Compound; Symmetry; Case; Method; Result; observed
hexagonal Mo4TcP5; P-6m2; -; DFT-PBEsol; "volumetric mass density 7.53 g/cm3; N(E_F) 0.41 per eV per atom"; -
orthorhombic Lu2YPt; Pnma; interstitial hydrogen atom; DFT-r2SCAN; "E_b of one added H atom 0.97 eV; partial atomic volume of a single added H atom 3.3 Å³; H-induced change in net cell magnetic moment (one atom added) -0.83 μ_B"; -
tetragonal KLu4Au5; P4/mmm; (001) surface; r2SCAN+rVV10; surface formation energy 0.50 J/m2; -
orthorhombic ordered GaAlSe0.5S2.5; Pmc21; -; optB86b-vdW; E_f -0.90 eV per atom; -
Ni2B; I4/mcm; -; DFT-r2SCAN; "volumetric mass density 8.32 g/cm3; decomposition energy (negative if stable) -21 meV per atom; cohesive energy per atom 5.43 eV per atom; N(E_F) 0.57 per eV per atom"; density 8.03 g/cm³ (X-ray)
MoO3; R3c; -; G0W0 from r2SCAN; theoretical electronic energy gap E_g in the G0W0 approximation 4.03 eV; MoO3 (α, orthorhombic): band gap 3.0 eV (bulk, approximate value)
orthorhombic In2CrGeO8; Amm2; -; DFT-r2SCAN; E_f -1.76 eV per atom; -
Sr2AuO2I; R-3m; -; DD-r2SCANH with spin-orbit coupling; theoretical energy gap 4.09 eV; -
AcOSe; Cmce; -; PET-OMat, on slabs that it relaxed and DFT didn't; "area-weighted surface energy ⟨γ⟩ from the Wulff construction (MLIP-relaxed slabs, no DFT relaxation) 0.50 J/m2; A_hkl/A_total of the dominant {hkl} form in the Wulff construction (MLIP-only slab relaxation) 69 %; flatness of the Wulff construction from ML-relaxed slabs without DFT relaxation 1.45; elongation of the equilibrium crystal shape from slabs relaxed only with a machine-learning interatomic potential 1.01; equilibrium morphology sphericity from slabs optimized solely with a machine learning force field 0.90"; -
MoS2: monolayer MoS2 with 2 C and 1 O added, and 2 S removed, structure 7753af; -; -; our DFT code (PBEsol); net change in energy since the start -1.07 eV; -
trigonal Cd2OF2; P-3m1; -; DFT-HSE06; theoretical smallest direct gap 2.36 eV; -
monoclinic ordered WSe1.5S0.5; P21/m; -; r2SCAN+rVV10; volume per atom 20.1 A^3/atom; -
YCu; Pm-3m; -; DFT-PBE; magnetic moment per atom 0.00 μB per atom; -
GME-type SiO2 at 250 K and 2.5 bar; -; -; PBE-D3(BJ); energy with respect to the quartz polymorph 13.7 kJ/mol per T; -
rhombohedral NaLuS2 (sodium lutetium sulfide); R-3m; -; DFT-r2SCAN; volume per atom 21.6 A^3/atom; volume 21.49 Å³/atom (293 K, diffraction)
orthorhombic Th3Al4; Immm; -; DFT-r2SCAN; "volumetric mass density 7.44 g/cm3; cohesive energy per atom 5.01 eV per atom; N(E_F) 0.491 per eV per atom"; -
trigonal TiS2 (titanium disulfide); P-3m1; -; DFT-PBE; E_f -1.30 eV per atom; formation enthalpy -97.3 kcal/mol (α, 298 K)
ScGa6AlO12; R3; -; DFT-r2SCAN; magnetic moment per atom 0.00 μB per atom; -
cubic CaPdBi; F-43m; -; r2SCAN+rVV10; theoretical energy gap 0.00 eV; -
tetragonal YRu2Si2; I4/mmm; -; DFT-r2SCAN; volume per atom 16.5 A^3/atom; -
trigonal Cd2SF2; P-3m1; -; DFT-HSE06; theoretical smallest direct gap 2.24 eV; -
cubic CuIn5S8; F-43m; -; DFT-HSE06; theoretical smallest direct gap 1.24 eV; CuIn5S8 (alloy, Fd-3m): smallest direct gap 1.62 eV (300 K, photoresponse edge of a surface barrier)
orthorhombic TlAlO2; Pna21; -; DFT-r2SCAN; magnetic moment per atom 0.00 μB per atom; -
1T-Sc2CCl2; -; -; r2SCAN+rVV10; magnetic moment per atom 0.00 μB per atom; -
TiPt; Cmcm; -; DFT-PBE; volume per atom 16.1 A^3/atom; TiPt (Pm-3m): volume 16.26 Å³/atom (diffraction)
Br|Si3|CH3 at +2% strain with 12×10¹² electrons per cm²; -; -; DFT-r2SCAN; "Stark-effect gap shift ΔE_g 24 meV; gate bias 0.792 V; capacitance-equivalent thickness t_CET 1.48 nm"; -
rhombohedral Rb2Ca2Mg3(CO3)6; R-3; -; HSE06+D3; theoretical energy gap 6.31 eV; -
3-fold V_O beside the dopant in Sn-doped polar HfO2 with Δμ(O) = −2 eV; -; -; VASP (HSE06 single points, Freysoldt); "thermal trap depth of the first electron 3.30 eV; optical detrapping energy of the first captured electron 4.88 eV; correlation energy U of the defect center -0.258 eV"; -
Y2CF2; P-3m1; -; DFT-HSE06; "theoretical smallest direct gap 2.16 eV; volumetric mass density 5.14 g/cm3; decomposition energy (negative if stable) -97 meV per atom"; -
BaV2As2; I4/mmm; (001) surface, another cut; DFT-r2SCAN; surface formation energy 1.09 J/m2; -
triclinic TaSe2Br2; P-1; -; DFT-HSE06; theoretical smallest direct gap 1.77 eV; -
Co3 film on platinum with a capping layer of Ag1; -; -; DFT-PBEsol; stored elastic energy (magnetic layer + capping layer) 2.50 J/m2; -